{"formula": "GeZrSi2O8", "sg": "I-4m2", "xc": "DFT-LDA", "electron effective mass [m_e]": 0.37}
{"formula": "Al2Ti", "sg": "No. 71", "xc": "DFT-LDA", "density of states within about 0.2 eV of the Fermi level [states/eV per atom]": 0.993, "mean Fermi velocity [10⁵ m/s]": 3.147}
{"formula": "ZrVTa2Ti2C6", "sg": "P3m1", "case": "-3% biaxial strain in the (0001) plane, other dimensions held", "xc": "DFT (PBEsol)", "density of states within about 0.4 eV of the Fermi level [states/eV per atom]": 0.294, "energy relative to the unstrained cell [meV/atom]": 44.67, "mean in-plane stress, positive in tension [GPa]": -24.09}
{"formula": "LaVGe3", "sg": "P63/mmc", "xc": "DFT (PBE)", "magnetic moment [μB/atom]": 0.00}
{"formula": "NbRu2Al", "sg": "No. 123", "case": "+2.4% [100] uniaxial strain", "xc": "MACE-MPA-0 (machine-learned potential)", "volume [Å³/atom]": 15.1, "measured": "unstrained NbRu2Al (Fm-3m): volume 14.43 Å³/atom (diffraction)"}
{"formula": "ZrPdAuIn", "sg": "No. 99", "case": "using the ZrNiAuIn cell parameters", "xc": "DFT (PBE)", "density of states within about 0.2 eV of the Fermi level [states/eV per atom]": 0.549, "mean Fermi velocity [10⁵ m/s]": 4.515}
{"formula": "BaCdAs2O7", "sg": "P-1", "case": "+3% biaxial strain in the (001) plane", "xc": "DFT (PBEsol)", "theoretical smallest direct gap [eV]": 2.582}
{"formula": "Zr4WC5", "sg": "No. 166", "case": "under biaxial strain of +1% in the (0001) plane", "xc": "PET-OMAD-S (machine-learned potential)", "energy relative to the unstrained cell [meV/atom]": 3.457, "mean in-plane stress, positive in tension [GPa]": 4.520}
{"formula": "Sc2GeSiO7", "sg": "No. 8", "xc": "MS2", "remark": "doubtful: it includes the strain energy of another functional's geometry", "formation energy [eV/atom]": -2.89}
{"formula": "ordered In0.75Al0.25As", "sg": "No. 160", "case": "under biaxial strain of -1.6% in the (0001) plane", "xc": "DFT (PBEsol)", "remark": "doubtful: the gap is so narrow that the bands may be crossed or inverted", "theoretical band gap [eV]": 0.03}
{"formula": "Fe2Co3Ni3", "sg": "No. 47", "xc": "DFT (PBEsol)", "volume [Å³/atom]": 10.6}
{"formula": "alpha-Ti3AlC2", "case": "under biaxial strain of -2% in the (0001) plane", "xc": "DFT (r2SCAN)", "strain normal to the (0001) plane [%]": 0.898}
{"formula": "Zr2Rh4AlSb", "sg": "No. 166", "case": "under biaxial strain of -2% in the (0001) plane", "xc": "DFT (r2SCAN)", "strain normal to the (0001) plane [%]": 2.623}
{"formula": "PbSnCl4", "sg": "No. 129", "xc": "rev-vdW-DF2", "remark": "doubtful: it includes the strain energy of another functional's geometry", "formation energy [eV/atom]": -1.15}
{"formula": "Zn2GeO4", "sg": "No. 122", "xc": "SevenNet-0+D3(BJ) (machine-learned potential)", "formation energy [eV/atom]": -1.62}
{"formula": "Ta3NiSi4", "sg": "No. 6", "case": "under biaxial strain of -4.5% in the (001) plane", "xc": "DFT (PBEsol)", "volume [Å³/atom]": 14.2}
{"formula": "Mn4InAlB4", "sg": "Cmmm", "case": "spins alternating (001) planes", "xc": "DFT (PBEsol)", "volume [Å³/atom]": 9.6}
{"formula": "β-NaS", "xc": "HSE06@PBE", "theoretical smallest direct gap [eV]": 2.362}
{"formula": "ScInAlN3", "sg": "No. 156", "case": "under biaxial strain of -0.75% in the (10-10) plane", "xc": "DFT-LDA", "remark": "doubtful", "electron effective mass [m_e]": 0.52}
{"formula": "AuBiS2", "sg": "No. 156", "xc": "PET-OMAD-S (machine-learned potential)", "formation energy [eV/atom]": 0.01}
{"formula": "BaSrTi2O6", "sg": "No. 225", "xc": "CHGNet 0.3.0 (machine-learned potential)", "volume [Å³/atom]": 12.7}
{"formula": "Ta2WCN2", "sg": "Amm2", "case": "+0.8% biaxial strain in the (100) plane", "xc": "DFT (PBEsol)", "density of states within about 0.2 eV of the Fermi level [states/eV per atom]": 0.060, "energy relative to the unstrained cell [meV/atom]": 3.420, "mean in-plane stress, positive in tension [GPa]": 6.558}
{"formula": "HfZr3O8", "sg": "I-42m", "case": "-0.75% biaxial strain in the (110) plane", "xc": "DFT (PBEsol)", "strain normal to the (110) plane [%]": 0.602}
{"formula": "ordered Cd0.5Zn0.5S", "sg": "No. 156", "xc": "PBE0", "theoretical smallest direct gap [eV]": 3.015}